First-principles data

We ran DFT (PBEsol) on Al$_6$AsP$_2$Sb$_3$ (Cm) and found that its volume is 25.1 A^3/atom.
When FeB-type NiY is calculated with DFT (PBE), the volume is 20.3 A^3/atom. In experiments on it, the volume is 20.34 Å³/atom (diffraction).
We ran DFT (PBE) on Ca3MgF8 (Pm-3m) and found that its volume is 13.1 A^3/atom.
We ran PET-OMat-S (machine-learned potential) on TaCo2Cu (P3m1) and found that its volume is 13.3 A^3/atom.
We ran DFT (PBE) on Hf$_3$N$_8$Nb$_5$ (Amm2) and found that its volume is 11.2 A^3/atom.
When AlGa$_2$InO$_6$ (Cm) is calculated with MACE-MPA-0 (machine-learned potential), the volume is 11.6 A^3/atom.
When AuScSi (P$\bar{6}$2m) is calculated with PET-OMAD-S (machine-learned potential), the volume is 17.0 A^3/atom. In the lab, AuScSi (P-6m2) shows a volume of 17.42 Å³/atom (diffraction).
When InSSe$_3$Zn$_3$ (P4/mmm) is calculated with DFT (PBEsol), the volume is 19.2 A^3/atom.
When Si3GeP4Br4 (C2) is calculated with rev-vdW-DF2, the volume is 27.4 A^3/atom.
We ran DFT (PBE) on Sn3Si5 (P-43m) and found that its volume is 25.8 A^3/atom.
We ran PBE+D3(BJ) on CdGeI$_4$ (Pm) and found that its volume is 35.3 A^3/atom.
We ran DFT (PBEsol) on MoO$_6$SnSr (P312) and found that its volume is 14.3 A^3/atom.
When CGe$_3$ (R3m) is calculated with DFT (LDA), the volume is 16.7 A^3/atom.
We ran DFT (PBEsol) on O3-type CrNaS$_2$ and found that its volume is 17.4 A^3/atom. When it is measured, the volume is 17.77 Å³/atom (300 K, diffraction).
We ran PBE+D3 on CsNa$_5$O$_{12}$Rb$_6$ (Pmm2) and found that its volume is 19.1 A^3/atom.
When MoSeTe (P$\bar{3}$m1) is calculated with PBE+D3(BJ), the volume is 21.9 A^3/atom.